C16H6Cl2N4 (P21/c): calculated and measured properties

### Volume
| source | value | notes |
|---|---|---|
| LDA | 10.25 Å³/atom | calculated |
| HSE06+D3(BJ) | 11.44 Å³/atom | calculated |
| r²SCAN+D4 | 11.26 Å³/atom | calculated |
| r²SCAN+rVV10 | 10.99 Å³/atom | calculated |
| PET-OMAD-S+D3(BJ) (machine-learned potential) | 10.83 Å³/atom | calculated |
| rVV10 | 11.11 Å³/atom | calculated |
| PET-MAD-S 1.6+D3(BJ) (machine-learned potential) | 11.29 Å³/atom | calculated |
| r²SCAN+D3(BJ) | 11.18 Å³/atom | calculated |
| lab | 11.69 Å³/atom | 296 K, diffraction |